According to r2SCAN meta-GGA, scandium cobalt carbide (ScCo₃C) (space group Pm-3m, #221) has a maximum local magnetic moment of 1.25 μ_B, a volume magnetization μ_0M of 0.67 T, an absolute DOS spin polarization at E_F of 28 % and a FM stabilisation energy against the most favourable competing order of 23 meV per magnetic atom.
In experiments on FeSn (P6/mmm), the volume is 18.15 Å³/atom (diffraction). At the r2SCAN meta-GGA level, kagome iron monostannide (space group P6/mmm, #191) shows a cell volume per atom of 18.3 A^3/atom.
At the an optimally tuned hybrid (PBE-based, with a spin-orbit correction) level, BaS4O13 (space group C2/c) shows a calculated difference between the minimum direct gap and the fundamental gap with the optimally tuned hybrid functional of 0.00 eV.
According to r2SCAN meta-GGA, intermetallic MnCo₅Ga₆ (space group Immm, #71) has a maximum local magnetic moment of 3.36 μ_B, a volume magnetization μ_0M of 0.00 T, an absolute DOS spin polarization at E_F of 0.00 % and a FM stabilisation energy against the most favourable competing order of -17 meV per magnetic atom.